Computed values

At the r2SCAN level, ScAlNb₂O₈ (space group C222) shows an enthalpy of formation of -3.20 eV atom⁻¹. At the PBEsol level, Ti₃CN₂ (space group P-3m1) shows an enthalpy of formation of -1.65 eV atom⁻¹. At the WC level, Fe₂SnSi (space group P-6m2) (remark: doubtful: it includes the strain energy of another functional's geometry) shows an enthalpy of formation of -0.20 eV atom⁻¹. At the PET-OMat-S (machine-learned potential) level, GaN shows an enthalpy of formation of -0.52 eV atom⁻¹. Experiment gives GaN (P63mc) a formation enthalpy of -100 kJ/mol.